First-principles data

Compound  Symmetry  System  Method  Remark  Result  experimental value
cubic Ca1 In1  Pm-3m  +2% uniaxial strain along [111]  DFT-r2SCAN  -  calculated electronic band gap 0.00 eV  -
orthorhombic C3 Ti1 Zr2  Immm  -  DFT-PBEsol  -  DOS near E_F (about ±0.2 eV) 0.156 states/eV per atom  -
Cd4Co6MoO16  Fmm2  -  PBE+U  -  a-axis lattice constant 13.52 Å; b 13.59 Å; c 9.616 Å  -
InSc2N3  Immm  on the lattice of YSc2N3  DFT-PBE  -  calculated electronic band gap 1.10 eV  -
trigonal Ag1 Cu1 Sn1  P3m1  on the lattice of AgCuAl  DFT-PBEsol  -  DOS near E_F (about ±0.2 eV) 0.238 states/eV per atom  -
rhombohedral Bi1 Li6 Sb1  R-3m  -  DFT-PBEsol  -  formation enthalpy -0.61 eV per atom  -
trigonal As2 Ga3 P1  P3m1  -  SCAN  -  calculated electronic band gap 0.87 eV  -
cubic titanium  Fm-3m  -  EAM (force field)  -  isotropic aggregate V_P 5.711 km s⁻¹; shear sound speed (polycrystalline) 2.777 km s⁻¹; Debye temperature from elastic constants 354.9 K  Ti (P63/mmc): longitudinal speed of sound 6.05 km/s (iodide titanium crystal bar), transverse speed of sound 3.12 km/s (at room temperature); Ti (α, A3, P63/mmc): Debye temperature 415 K
CsCl-type rubidium bromide  Pm-3m  -  DFT-r2SCAN  without LO-TO splitting  ω_max(Γ) 78 1/cm  RbBr (Fm-3m): highest zone-centre phonon 88 cm⁻¹ (film, far-infrared transmission)
cubic Ge1 O3 Zr1  Pm-3m  -  vdW-DF-cx  -  modulus of rigidity (Hill average) 69.84 GPa; VRH Young's modulus 184.1 GPa; elastic stiffness coefficient c11 337.7 GPa; elastic stiffness coefficient c12 83.81 GPa; elastic stiffness coefficient c44 45.74 GPa  -
cubic strontium nickel tungstate  -  -2.4% biaxial strain in the (111) plane  DFT-PBEsol  doubtful  electron effective mass m* 0.64 m_e  -
β-tin-type indium antimonide  -  -  DFT-r2SCAN  -  cell volume per atom 27.5 Å^3/atom  InSb (F-43m): volume 33.98 Å³/atom (diffraction)
fluorite TiO2  Fm-3m  -  rSCAN  -  formation enthalpy -3.04 eV per atom  TiO2 (TiO2 type): formation enthalpy -945 kJ/mol, or -3.26 eV/atom
Y2VPO8  I-4m2  -3% biaxial strain in the (001) plane  B3LYP  -  calculated electronic band gap 4.87 eV  -
alpha-diplatinum silicide  -  at 10 GPa  SevenNet-l3i5 (machine-learned potential)  doubtful  cell volume per atom 15.1 Å^3/atom  Pt2Si (I4/mmm) at ambient pressure: volume 15.49 Å³/atom (diffraction)
tetragonal iron selenide  P4/nmm  -  DFT (LDA)  doubtful  cell volume per atom 17.4 Å^3/atom  volume 19.65 Å³/atom (293 K, diffraction)
rhombohedral K2 Nb1 O6 Ta1  R3m  -  DFT-PBEsol  -  calculated direct band gap 2.140 eV  -
ZnCdO2  P4/mmm  -  DFT-PBEsol  -  cell volume per atom 11.6 Å^3/atom  -
NaH4N3C3O4  P-1  +1% uniaxial strain along [001]  PBE+D3(BJ)  -  strain energy 0.191 meV atom⁻¹; uniaxial tensile stress (negative in compression) 0.821 GPa  -
PdNiSi2  Pmn21  +2% uniaxial strain along [001]  DFT (LDA)  -  cell volume per atom 13.1 Å^3/atom  -
monoclinic C1 N4 Ta4 V1  Cm  +1.5% uniaxial strain along [001]  DFT-r2SCAN  -  longest C–X distance (X = first-shell neighbor) 2.236 Å; average lateral strain -0.347 %  -
Te2TiO6  P21/c  -  DFT-PBEsol  -  a-axis lattice constant 5.377 Å; b 6.884 Å; c 9.417 Å; D_calc 4.571 g/cm^3; ⟨d_NN⟩ 1.902 Å; conventional-cell β 123.7 deg  -
orthorhombic Ge1 N2 Sn1  Ima2  -1% biaxial strain in the (001) plane  DFT-PBE  -  calculated direct band gap 1.529 eV  -
hexagonal Cr2 Sb1 Te1  P-6m2  +2.4% biaxial strain in the (0001) plane  DFT-HSE06  -  total magnetic moment per atom 1.75 μB per atom  -